cubic Laves phase LaPt2 / B3LYP / V/N: 20.9 Å^3/atom; vs experiment: volume = 19.63 Å³/atom (diffraction)
CsYTe3O8 (R-3) / HSE06 / calculated Eg: 4.72 eV
CuSO4·5H2O (P-1) / AM05 / calculated Eg: 0.68 eV
half-Heusler titanium nickel tin / BLYP / aggregate shear modulus: 58.9 GPa / orientation-averaged Young's modulus: 150 GPa / orientation-averaged Poisson's ratio: 0.272 / elastic stiffness c11: 190 GPa / elastic stiffness c12: 69.6 GPa / elastic stiffness c13: 69.6 GPa; vs experiment: shear modulus = 67.5 GPa (half-Heusler, isotropic polycrystal, printed as c44, RUS), Young's modulus = 171.6 GPa (half-Heusler, polycrystal, hot-pressed, RUS), Poisson's ratio = 0.271 (half-Heusler, polycrystal, RUS)